Calculated properties

crystal, symmetry, case, functional, remark, result, measured
WMoSe4 (tungsten molybdenum selenide), -, "2D form, ε_biax = +2% in plane", HSE06, -, calculated band gap Eg 1.74 eV, -
tetragonal CoNiSi2 (cobalt nickel silicide), No. 123, at the lattice parameters of CoPdSi2, r2SCAN, -, net spin moment 0.22 μB/atom, -
Cd2SiO4, I-42d, -, PBE, -, average volume per atom 14.4 Å^3/atom, -
rock-salt NaBr, Fm-3m, -, SCAN, -, average volume per atom 26.0 Å^3/atom, "volume = 26.65 Å³/atom (305 K, diffraction)"
tetragonal CaPdCoSb2 (calcium palladium cobalt antimonide), No. 115, -, PET-OMat-S (machine-learned potential), -, average volume per atom 22.0 Å^3/atom, -
AlIn3As4, P-43m, -, r2SCAN, -, electron effective mass 0.03 mₑ, -
Ti3Nb, Imm2, -3% biaxial strain in the (100) plane, PBE, -, unit-cell parameter a 2.882 angstrom; cell length b 9.161 angstrom; lattice parameter c 5.112 angstrom; density 5.820 g/cm3; nearest-neighbor distance averaged over all atoms 2.692 angstrom; minimum distance from Ti to its nearest neighbors 2.676 angstrom, -
orthorhombic Fe-Co compound Fe7Co, No. 71, (001) plane strained biaxially by +1%, MEAM (force field), -, "E_strained − E_unstrained 2.570 meV/atom; average in-plane normal stress (+ tensile, − compressive) 3.451 GPa", -
rhombohedral antimony, -, (0001) plane strained biaxially by +1%, PBE+D3, -, calculated band gap Eg 0.00 eV, unstrained Sb (amorphous): band gap = 0.1 eV
orthorhombic Ti-Mo compound TiMo, No. 65, uniaxial [010] strain of -1.6%, SevenNet-l3i5 (machine-learned potential), -, "E_strained − E_unstrained 1.695 meV/atom; σ (uniaxial, tension positive) -2.079 GPa", -
orthorhombic Pd4V2Si3 (palladium vanadium silicide), No. 38, -, r²SCAN+rVV10, -, DOS within ~0.2 eV of EF 0.417 states/eV per atom, -
KLaSiS4, P21/m, +1.2% biaxial strain in the (001) plane, PBEsol, -, "E_strained − E_unstrained 1.287 meV/atom; average in-plane normal stress (+ tensile, − compressive) 0.741 GPa", -
tetragonal Pb2TiMnO6 (lead titanium manganese oxide), No. 123, (001) plane strained biaxially by +2%, PBE, -, net spin moment 0.30 μB/atom, -
monoclinic In4S3Te3, No. 10, -, PBE+D3(BJ), without LO-TO splitting, maximum zone-center phonon frequency (no LO-TO splitting) 260 cm^-1, -
orthorhombic SnGeSi2O8, No. 44, uniaxial [010] strain of +1%, optB88-vdW, -, average volume per atom 9.7 Å^3/atom, -
tetragonal zirconium germanate, No. 125, -, GW (G₀W₀@PBE), -, calculated Eg^dir 5.309 eV, -